DFT results

With DFT (PBE), we obtain for pyrargyrite (silver orthothioantimonite) (R3c) (under 1.5 GPa pressure) (remark: doubtful) a mean electronic relative permittivity of 9.722 and a long-wavelength refractive index (mean over directions) of 3.118. As measured, Ag3SbS3 (pyrargyrite, R3c) at ambient pressure has a refractive index of 3.1 (at 589 nm).
Calculations on In₃HfN₄ (Pm3̄m) with GFN1-xTB (tight binding) yield a volume of 14.6 Å³ per atom.
With GW (G₀W₀@PBEsol), we obtain for BaTiO3 (Amm2) a calculated band gap of 3.81 eV. In the lab, BaTiO3 (P4mm) shows a band gap of 3.3 eV (n-type).
Calculations on NbFePb₂O₆ (P4/mmm) with DFT (PBEsol) yield a volume of 12.4 Å³ per atom.
Calculations on Mo (Im-3m) with SevenNet-l3i5 (machine-learned potential) yield a bulk modulus of 272 GPa. When it is measured, the bulk modulus is 261.2 GPa (bcc, polycrystal, 298 K).
Calculations on NbTaO₄ (Cmmm) (under 10 GPa pressure) with MACE-MPA-0 (machine-learned potential) yield a volume of 11.7 Å³ per atom.
With DFT (PBE), we obtain for Mo₅TaN₆ (C2/m) a density of states within about 0.4 eV of the Fermi level of 0.410 states/eV per atom.
Calculations on Ge₃C (P4̄m2) with PET-OMAD-S (machine-learned potential) (remark: without LO-TO splitting) yield a top optical phonon of 564 cm⁻¹.
Calculations on Sn₂Ge₂STe₃ (Cm) with TASK (remark: doubtful) yield a mean electron mass of 0.19 electron masses.
Calculations on Sn₃C₂Ge (I4̄m2) with PET-OMAD-S (machine-learned potential) yield a lowest optical phonon at the zone centre (negative if imaginary) of 77.88 cm⁻¹.
With DFT (PBE), we obtain for elemental silicon-XII ((0001)-plane biaxial strain: +1%) an energy relative to the unstrained cell of 2.125 meV/atom and a mean in-plane stress, positive in tension of 1.876 GPa.
Calculations on MgCdZn2O4 (P3m1) (+1.5% biaxial strain in the (11-20) plane) with DFT (PBE) yield a calculated band gap of 0.48 eV.
Calculations on YSc4InN6 (Cm) with PET-OMat-S (machine-learned potential) yield an energy of formation of -1.53 eV per atom.
Calculations on low-temperature 4H-strontium manganese trioxide with DFT (PBEsol) (remark: not the ground state) yield a calculated band gap of 0.47 eV. Measurements on SrMnO3 (4H hexagonal perovskite, P63/mmc) find a band gap of 2.5 eV (film, UV-Vis transmission).
Calculations on AlInNSb (P3m1) with rSCAN yield a density of states within about 0.2 eV of the Fermi level of 0.187 states/eV per atom.
Calculations on Ga3PAsSb (P3m1) with PET-OMAD-S (machine-learned potential) yield an energy of formation of -0.23 eV per atom.
With PET-OMat-S+D3(BJ) (machine-learned potential), we obtain for aurous iodide (AuI) (P4₂/ncm) a volume of 31.3 Å³ per atom. In the lab, it shows a volume of 32.48 Å³/atom (diffraction).
Calculations on a 2D sheet of Mo₂WS₄TeSe (under an in-plane biaxial strain of -3%) with PBE0@PBE yield a calculated band gap of 2.53 eV.
Calculations on KScZr2O6 (Pmm2) (at 3 GPa) with DFT (PBEsol) yield a lattice constant a of 3.502 Å, a lattice constant b of 7.872 Å, a lattice constant c of 4.971 Å, a density of 4.393 g/cm³, a mean distance to the nearest neighbour of 2.062 Å and a shortest distance from Zr to its first shell of neighbours of 1.935 Å.
With DFT (PBEsol), we obtain for MoW₂O₉ (Cmmm) ((001)-plane biaxial strain: +3.6%) a longest distance from Mo to its first shell of neighbours of 1.956 Å and a strain normal to the (001) plane of -0.401 %.
With MACE-MPA-0 (machine-learned potential), we obtain for HfSiN₂O (Cc) a bulk modulus of 121 GPa.
With DFT (PBE), we obtain for WSb₂ (Fdd2) a density of states within about 0.4 eV of the Fermi level of 0.616 states/eV per atom.
With DFT (PBEsol), we obtain for Li₂SbNbO₆ (R3̄) (-0.75% [0001] uniaxial strain) a lattice constant a of 5.163 Å, a lattice constant c of 13.63 Å, a density of 5.139 g/cm³, a mean distance to the nearest neighbour of 1.971 Å, a shortest distance from Li to its first shell of neighbours of 1.968 Å and a longest distance from Li to its first shell of neighbours of 1.968 Å.
With DFT (PBE), we obtain for rutile germanium oxide (P4₂/mnm) a hole mass (harmonic mean over directions) of 1.299 m_e.